Calculated properties

| compound | symmetry | case | method | remark | top zone-centre optical mode [cm-1] | experiment |
|---|---|---|---|---|---|---|
| Rb2SeF6 | #225 | - | r2SCAN meta-GGA | without LO-TO splitting | 529 | - |
| TiSnPtS6 | R3 | -2.4% biaxial strain in the (0001) plane | HSE06+D3(BJ) | without LO-TO splitting | 375 | - |
| Fe2Ag2SeTe3 | #5 | - | r2SCAN meta-GGA | not the ground state; without LO-TO splitting | 241 | - |
| In2TlNaCl4 | #10 | - | DFT (PBEsol) | without LO-TO splitting | 170 | - |
| Ti2PdCu | P4/mmm | on the lattice of Sc2PdCu | HSE06 hybrid DFT | doubtful; without LO-TO splitting | 190 | - |
| Ti2HfS6 | #148 | using the HfZr2S6 cell parameters | r²SCAN+D3(BJ) | doubtful: the cells may differ in a second way, such as a distortion that only some of them made, so their differences needn't come from the stated change; without LO-TO splitting | 329 | - |
| CaPbF6 | Fm-3m | at 6 GPa | BLYP | without LO-TO splitting | 607 | - |
| SnAg2MgS4 | #121 | - | DFT (PBEsol) | without LO-TO splitting | 335 | - |
| In4P2AsSb | #156 | - | DFT (PBEsol) | without LO-TO splitting | 310 | - |
| PtV | #65 | - | SevenNet-l3i5 (machine-learned potential) | without LO-TO splitting | 282 | - |
| 6H-SiC | - | - | r²SCAN+D3(BJ) | without LO-TO splitting | 965 | SiC (3C (zinc blende), F-43m): highest zone-centre phonon 797.5 cm⁻¹ (292 K, FTIR reflectance) |
| GaAl3In2As4P2 | #8 | at a pressure of 3 GPa | DFT (PBEsol) | without LO-TO splitting | 406 | - |
| Na3HCl2 | #164 | - | GAM | without LO-TO splitting | 675 | - |
| In2O3 | #148 | - | DFT (PBEsol) | without LO-TO splitting | 588 | In2O3 (Ia-3): highest zone-centre phonon 636 cm⁻¹ (at 10 K, by Raman spectroscopy, on a single crystal) |
| VHfCSi | #31 | - | DFT (PBEsol) | without LO-TO splitting | 669 | - |
| Mo2ZrC | #65 | - | DFT (PBEsol) | without LO-TO splitting | 677 | - |
| GaCoF6 | #148 | - | DFT (PBEsol) | without LO-TO splitting | 614 | - |
| Ag3LiI4 | #121 | under biaxial strain of +3% in the (001) plane | DFT (PBEsol) | without LO-TO splitting | 270 | - |
| AlLa2Si | #38 | - | MACE-MPA-0 (machine-learned potential) | without LO-TO splitting | 285 | - |
| ZrAlSe | P4/nmm | - | HISS | without LO-TO splitting | 389 | - |
| Ag2Tl2Rb3CsTe4 | #6 | - | DFT (PBEsol) | without LO-TO splitting | 147 | - |
| KCaSb | P63/mmc | - | r2SCAN meta-GGA | without LO-TO splitting | 176 | - |
| Sc2In2AlN5 | R-3m | - | DFT (PBEsol) | without LO-TO splitting | 661 | - |
| RbCs2PF6 | #225 | using the Cs2RbAsF6 cell parameters | HSE06 hybrid DFT | without LO-TO splitting | 463 | - |
| Mo2AlRh | I4/mmm | - | DFT (PBEsol) | without LO-TO splitting | 333 | - |
| Pd3Mo | #166 | - | EAM (force field) | without LO-TO splitting | 204 | - |
| CaSiTeO6 | #188 | - | r2SCAN meta-GGA | without LO-TO splitting | 827 | - |
| MoZr2TaP4 | #25 | - | DFT (PBEsol) | without LO-TO splitting | 397 | - |
| Rb2PBr5 | I4mm | - | DFT (PBEsol) | without LO-TO splitting | 376 | - |
| SiO2 | #62 | - | r2SCAN meta-GGA | without LO-TO splitting | 1021 | SiO2 (P42/mnm): highest zone-centre phonon 966.2 cm⁻¹ (Raman) |
| Rb2CrBr4 | I4/mmm | - | HISS | without LO-TO splitting | 232 | - |
| Ni3Ag | Pm-3m | on the lattice of Ni3In | SevenNet-0 (machine-learned potential) | without LO-TO splitting | 190 | - |